r²SCAN run on Ag1 As1 Ni1 O4 (space group R-3) finished: atomic volume = 13.4 Å³ per atom
r²SCAN run on cubic perovskite RbPbF3 (space group Pm-3m) finished: atomic volume = 22.1 Å³ per atom
r²SCAN run on Au1 Ga1 Tb1 (space group P6_3/mmc) finished: atomic volume = 20.9 Å³ per atom
GGA-PBE run on Ba1 Bi1 K1 (space group F-43m) finished: atomic volume = 49.6 Å³ per atom
r²SCAN run on V4Co11Si5 (space group I4/m) finished: atomic volume = 11.0 Å³ per atom
r²SCAN+U+rVV10 run on CoBr2·2H2O (space group C2/m) finished: atomic volume = 13.5 Å³ per atom
GGA-PBE run on SrRh4Sn2 (space group I4/mcm) finished: atomic volume = 19.9 Å³ per atom
GGA-PBE run on Al1 F4 Hg2 (space group I4/mmm) finished: atomic volume = 15.9 Å³ per atom
r²SCAN+rVV10 run on S5 Se4 (space group C2) finished: atomic volume = 25.7 Å³ per atom
r²SCAN run on LaYO3 (space group Cm) finished: atomic volume = 15.4 Å³ per atom
GGA-PBE run on Be1 Ir1 La1 (space group P4/nmm) finished: atomic volume = 21.7 Å³ per atom
r²SCAN run on Be2 Ca1 P2 (space group P-3m1) finished: atomic volume = 16.0 Å³ per atom
r²SCAN run on N5 Ta4 V1 (space group P-6m2) finished: atomic volume = 10.4 Å³ per atom
r²SCAN run on KNaSn2Bi2 (space group P63mc), no spin finished: atomic volume = 36.0 Å³ per atom
r²SCAN run on Na7 Nb1 Se8 Si1 (space group P2_1) finished: atomic volume = 26.0 Å³ per atom
r²SCAN run on KHg2 (space group I41/amd) finished: atomic volume = 34.4 Å³ per atom; vs experiment: KHg2 (Imma): volume 30.55 Å³/atom (diffraction)
r²SCAN+rVV10 run on Bi6 Ca3 Cl8 Te2 (space group P-3m1), no spin finished: atomic volume = 31.4 Å³ per atom
r²SCAN+rVV10 run on Hg1 In1 Te4 Tl1 (space group I-4) finished: atomic volume = 35.4 Å³ per atom
r²SCAN run on LiCa2Zn (space group Pmma) finished: atomic volume = 29.1 Å³ per atom
r²SCAN run on KMn3O6 (space group P21/m) finished: atomic volume = 14.0 Å³ per atom
r²SCAN+U run on orthorhombic perovskite lanthanum vanadite finished: atomic volume = 12.1 Å³ per atom; vs experiment: volume 12.11 Å³/atom (diffraction)
HSE run on K2Pd3S4 (space group Fmmm) finished: atomic volume = 24.1 Å³ per atom
r²SCAN run on magnesium fluorosilicate (space group R-3) finished: atomic volume = 11.2 Å³ per atom
r²SCAN run on LuYTaVO8 (space group I-4) finished: atomic volume = 11.9 Å³ per atom
r²SCAN run on Be2 Cu3 Zn1 (space group P4/mmm) finished: atomic volume = 10.5 Å³ per atom
r²SCAN run on Be1 Cu1 In1 S3 (space group P6_1) finished: atomic volume = 18.6 Å³ per atom
GGA-PBE run on Zr2V3N3 (space group C2) finished: atomic volume = 11.9 Å³ per atom
GGA-PBE run on Ti2Ta3Ru5 (space group R-3m) finished: atomic volume = 15.5 Å³ per atom
GGA-PBE run on K1 Li1 Te1 (space group P4/nmm) finished: atomic volume = 30.4 Å³ per atom; vs experiment: volume 30.12 Å³/atom (diffraction)
HSE run on Br3 Cr1 K1 (space group Pnma) finished: atomic volume = 30.3 Å³ per atom
r²SCAN run on NpMoB4 (space group Pbam) finished: atomic volume = 10.7 Å³ per atom
r²SCAN+rVV10 run on Ag2 Ca3 P4 Zn2 (space group P-3m1) finished: atomic volume = 20.0 Å³ per atom